DFT results

Experimentally, Ca3AuN (Pm-3m) has a volume of 22.42 Å³/atom (diffraction). Calculations on Ca3AuN [Pm-3m] with DFT (r2SCAN) yield a volume per atom of 22.2 Å^3/atom.

When SiC (4H, P63mc) is measured, the band gap is 3.3 eV. With DFT (r2SCAN), we obtain for silicon carbide [P6_3/mmc] a theoretical E_gap of 1.65 eV.